DFT results

PbMgS2 (space group P3m1) / DFT (PBE) / hole eff. mass (directional harmonic avg.): 0.684 m₀
HfSTe, sheet / DFT (PBE) / cell parameter a: 3.802 Å / average nearest-neighbour interatomic distance: 2.669 Å / vertical height h between the lowest and highest atoms: 3.203 Å
Sr2ZrSnO6 (space group P4/mmm) / TPSS / computed smallest valence-to-conduction band gap at the same k-point: 2.934 eV
AgCu2Al3O6 (space group C2/m) / revPBE+D3(BJ) / hole eff. mass (directional harmonic avg.): 1.476 m₀
CoNbAl6 (space group C2/m) / PET-OMat-S (machine-learned potential) / bulk modulus: 122 GPa
NaZn2BO3F2 (space group C2), at 5 gigapascals / DFT (PBEsol) / computed smallest valence-to-conduction band gap at the same k-point: 3.832 eV
In2SbF (space group P4/nmm) / PBE+D3 / N(E) within ~0.2 eV of E_F: 0.393 states/eV per atom
Pd4SiGe3 (space group R3) / PET-OMat-S (machine-learned potential) / bulk modulus: 120 GPa
MoCo3GeSi3 (space group R3), at 4 GPa / DFT (PBEsol) / V/N: 11.8 Å3/atom
TaMoS4 (space group P-6m2) / rev-vdW-DF2 / lowest zone-centre optic mode frequency (negative when imaginary): 23.70 cm⁻¹
Fe3Co4Ni5 (space group P2/m) / MEAM (force field) / V/N: 11.3 Å3/atom
TiSnS4 (space group P-3m1) / DFT (LDA) / computed band-gap energy: 0.17 eV
palmierite-type Sr3P2O8 / DFT (LDA) / average electron effective mass: 0.45 m₀
Cr2TeO6 (space group P42/mnm), (001) in-plane biaxial strain of +0.75% / DFT (PBE) (remark: not the ground state) / V/N: 10.9 Å3/atom; vs experiment: unstrained Cr2TeO6 (P42/mnm): volume 10.35 Å³/atom (diffraction)
Zn7Cu3 (space group C2), on the lattice of Au7Cu3 / DFT (PBE) / N(E) within ~0.2 eV of E_F: 0.318 states/eV per atom
Ga4Al2P5Sb (space group Cm), (010) in-plane biaxial strain of -0.8% / DFT (PBEsol) / hole eff. mass (directional harmonic avg.): 0.204 m₀ / energy relative to the unstrained structure: 1.550 meV per atom / avg. in-plane stress (+ = tension): -1.349 GPa